Simulation summary

PBEsol run on B2 TiRu [Pm-3m], Mn substituting for Ti, 12.5% Mn finished: electronic density of states near the Fermi level (within about 0.4 eV) = 0.470 states/eV per atom, spin polarisation in the vicinity of the Fermi level = 41.02 %, total magnetization of the cell = 3.557 μB, maximum local spin moment = 3.238 μB
PBEsol run on In₃P₂Sb [Cmc2₁] finished: formation energy = -0.1 eV atom⁻¹
HSE06 run on Mo₆V [R3̄m], neutral vanadium antisite on the Mo site (next to 8 Mo), Mo-rich case, periodic cell with 28 atoms (remark: doubtful: it includes the strain energy of another functional's geometry) finished: formation enthalpy = 0.2 eV
PBEsol run on Ag₄Au₃ [C2/m] finished: electronic density of states near the Fermi level (within about 0.2 eV) = 0.265 states/eV per atom
r2SCAN run on BaO₃Sn₂ [Imma], (001) surface, film thickness 5.1 Å finished: average nearest-neighbor distance ⟨dNN⟩ = 2.176 Å, extent of the slab's atomic coordinates along the surface normal = 3.363 Å, separation of the closest pair of atoms = 2.029 Å
PBEsol run on Nb₂Ta₆Ti [P3̄m1] finished: atomic volume = 17 A^3/atom
SevenNet-0 (machine-learned potential) run on AlGdNi [P6̄2m] finished: single-crystal elastic constant C44 = 30.10 GPa, νH = 0.389, polycrystalline longitudinal elastic wave velocity vl = 4.086 km/s, polycrystalline transverse sound velocity = 1.742 km/s, Debye temperature derived from elastic moduli = 221.4 K
PBEsol run on Ge₄SSe₃, Ga replacing Ge (site 3 of 4) in a sheet, 1-in-16 replacement (remark: doubtful) finished: total magnetization of the cell = 0.500 μB, maximum local spin moment = 0.109 μB
PBEsol run on RuRh2Ga3 [P-3m1] finished: electronic density of states near the Fermi level (within about 0.4 eV) = 0.249 states/eV per atom, G_VRH = 97.80 GPa, E_VRH = 255.5 GPa, single-crystal elastic constant C11 = 350.4 GPa, single-crystal elastic constant C12 = 154.9 GPa, single-crystal elastic constant C13 = 154.9 GPa
r²SCAN+D3(BJ) run on β-O₃Te, Ca replacing Te, 1-in-8 replacement finished: calculated largest energy gap near the Fermi level = 1.017 eV, calculated E_LUMO − E_HOMO = 0.000 eV [observed: undoped O3Te (R-3c): optical gap = 3.1 eV (at an unstated temperature, by diffuse reflectance)]
HSE06 run on Nb2RuTe4 [C2/m], (110) surface, 7.1 Å film (remark: doubtful: it includes the strain energy of another functional's geometry) finished: E_surf = 0.7 J/m2
r²SCAN+D3(BJ) run on I₂S₂Ti [C2/m] finished: calculated direct band gap = 1.017 eV